Computed values

WVC (space group P31m) by PET-OMAD-S (machine-learned potential) -> cell volume per atom 11 Å^3/atom
brownmillerite-type In₂Sr₂O₅, ε_[100] = +0.8%, uniaxial by PET-MAD-S 1.6 (machine-learned potential) -> cell volume per atom 16 Å^3/atom; vs measured: unstrained In2Sr2O5 (Ima2): volume 15.46 Å³/atom (diffraction)
B2 cesium iodide, 2 GPa by DFT-PBEsol -> cell volume per atom 41 Å^3/atom; vs measured: CsI (Pm-3m) at ambient pressure: volume 47.62 Å³/atom (diffraction)
TiNa₃F₇ (space group R3m) by DFT-r2SCAN -> cell volume per atom 13 Å^3/atom